Simulation summary

Q: What does r²SCAN give for CaNi8Zn4 in I4/mmm?
A: The density is 7.81 g/cm³, the energy above competing phases is 50 meV/atom, the cohesive energy is 3.62 eV/atom and the states at Fermi level is 0.78 per eV per atom.

Task: estimate the r²SCAN result for a neutral vacancy on the Zr sublattice in Zr₅Ge₃ in P6₃/mcm, No. 193.
Answer: energy of a vacancy of the least electronegative element 2.49 eV and change of the net moment by a vacancy 0.00 μB

Task: estimate the r²SCAN result for CaTh3C2 in I4/mmm.
Answer: volume 24.6 Å³/atom

Task: estimate the r²SCAN result for Sr8Hf3Ge5O24 in P4/m.
Answer: density 6.86 g/cm³ and cohesive energy 5.94 eV/atom

Task: estimate the r²SCAN result for Ti₆GeSi in P4̄, No. 81.
Answer: largest atomic moment 0.63 μB, magnetisation 0.01 T, size of the spin polarisation at Fermi level 14 % and lead of parallel spins over the best other order -25 meV per magnetic atom

Q: What does r²SCAN give for Y2ScHf2Ge4 in P21/c?
A: The magnetic moment is 0.00 μB/atom.

Q: What does a Pourbaix diagram (r2SCAN, with tabulated energies of ions and oxides) give for CaCd₁₁Zn₁₁BeO₂₄ in P1, No. 1 (pH: 7)?
A: The driving force to decompose in water at pH 7 and 1.23 V is 0.26 eV per atom, the share of its atoms other than O and H that dissolve or leave as gas at pH 7 and 1.23 V is 96 % and the volume of the solids with oxygen that it turns into at pH 7 and 1.23 V, over its own is 0.0.

Q: What does r²SCAN give for the (113) facet of Hf₂Pt₂Cu₂InAl in P4̄m2, No. 115?
A: The surface energy is 1.81 J/m2.

Q: What does r2SCAN+rVV10 give for chalcopyrite cadmium silicon phosphide?
A: The shear modulus is 42 GPa and the Young's modulus is 109 GPa.

Q: What does r²SCAN give for the (10-12) surface of V4SiC3 in P63/mmc?
A: The surface energy is 1.95 J/m2.

Task: estimate the r²SCAN result for Ni₄GaGe in Pmn2₁, No. 31.
Answer: density 9.13 g/cm³, energy above competing phases -3 meV/atom, cohesive energy 4.53 eV/atom and states at Fermi level 0.35 per eV per atom

Task: estimate the r²SCAN result for the (310) facet of Ti₂WAl in Fm3̄m, No. 225.
Answer: work function 3.79 eV

Q: What does G0W0 with spin-orbit coupling give for Cd₅Be₂O₇ in C2, No. 5?
A: The computed band gap is 2.08 eV.

Q: What does r²SCAN give for TlNb₁₃O₃₃ in Pmmm, No. 47?
A: The bulk modulus is 73 GPa.

Q: What does HSE give for La₃Sc₂Al₃O₁₂ in Ia3̄d, No. 230?
A: The computed least direct gap is 5.36 eV, the computed band gap with spin-orbit coupling is 5.34 eV, the density is 5.05 g/cm³ and the energy above competing phases is 9 meV/atom.

Q: What does r²SCAN give for the (112) surface of CuAg5In2 in P4/mmm?
A: The surface energy is 0.76 J/m2.

Task: estimate the r2SCAN+rVV10 result for AlAsI4Br2 in P-1.
Answer: magnetic moment 0.00 μB/atom

Task: estimate the r2SCAN+rVV10 result for Pm2Cd3F12 in P-3.
Answer: formation energy -3.46 eV/atom

Q: What does r²SCAN give for the (001) surface of Sr2MgTeO6 in I4/m (remark: may be polar)?
A: The surface energy is 1.41 J/m2.

Q: What does r²SCAN give for PbGaF₅ in P2₁2₁2₁, No. 19?
A: The energy above competing phases is -1 meV/atom.

Q: What does r²SCAN give for FeNi₂ in I4/mmm, No. 139?
A: The density is 8.76 g/cm³, the energy above competing phases is 50 meV/atom, the cohesive energy is 4.73 eV/atom and the states at Fermi level is 0.61 per eV per atom.
In the lab, FeNi2 (awaruite, Pm-3m) shows a density of 8.1 g/cm³ (natural mineral, specific gravity, minor Co, S and SiO2).

Q: What does r²SCAN give for the (011̄1) facet of NbWC in P3m1, No. 156?
A: The surface energy is 2.30 J/m2.

Task: estimate the r²SCAN result for CdS₂ in Pnnm, No. 58.
Answer: density 4.48 g/cm³ and cohesive energy 2.78 eV/atom

Q: What does HSE give for Ca₁₀(O₂)(PO₄)₆ in P3̄, No. 147?
A: The computed band gap is 5.08 eV.

Task: estimate the r²SCAN result for Bi2ZnO4 in P42/mbc.
Answer: volume 16.2 Å³/atom

Q: What does r²SCAN give for Lu₂Zr₁₁C₁₂ in P1̄, No. 2?
A: The volume is 13.8 Å³/atom.

Task: estimate the r2SCAN+rVV10 result for the (001) facet of KIr₄Al₃As in P4/nmm, No. 129.
Answer: work function 1.80 eV

Q: What does r²SCAN give for Li₃Ag₁₄GaBr₁₈ in P31m, No. 157?
A: The electronic permittivity by r2SCAN is 3.96.

Q: What does r2SCAN+rVV10 give for RhZnSb in Fm-3m?
A: The bulk modulus is 101 GPa.

Task: estimate the r²SCAN result for the (0001) facet of Tc₃Ni in P6₃/mmc, No. 194 (no spin).
Answer: surface energy 2.75 J/m2

Q: What does r2SCAN, against HSE06's band edges give for N substituting for O in Ag₂Au₃Sc₅O₁₀ in C2/m, No. 12?
A: The dopant acceptor level above the valence-band top is 0.65 eV and the defect's deepest level, from the nearer band edge is 0.65 eV.

Q: What does r2SCAN+rVV10 give for the (221) surface of (CO2)(TeF6) in Cmmm?
A: The surface energy is 0.12 J/m2.